{"compound": "cobalt nickel silicide Co3NiSi4", "space_group": "#146", "system": "-1.2% uniaxial strain along [0001]", "method": "GFN1-xTB (tight binding)", "strain-induced change in total energy [meV atom⁻¹]": 0.736, "σ (uniaxial, tension positive) [GPa]": -1.611}
{"compound": "Tl2ClBr", "space_group": "P4/mmm", "method": "LDA", "compression modulus [GPa]": 35}
{"compound": "indium gallium antimonide In6GaSb7", "space_group": "#160", "method": "SevenNet-0 (machine-learned potential)", "elastic constant C44 [GPa]": 11.72, "VRH Poisson's ratio": 0.348, "Vickers hardness (empirical model) [GPa]": 1.907, "longitudinal sound speed in the polycrystalline material [km s⁻¹]": 3.177, "speed of sound (shear waves, polycrystal) [km s⁻¹]": 1.534, "elastic-constant Debye temperature TD [K]": 156.1}
{"compound": "PbSb2O6", "space_group": "#162", "method": "PBEsol", "mean atomic volume [Å^3/atom]": 14.7, "observed": "volume 14.49 Å³/atom (diffraction)"}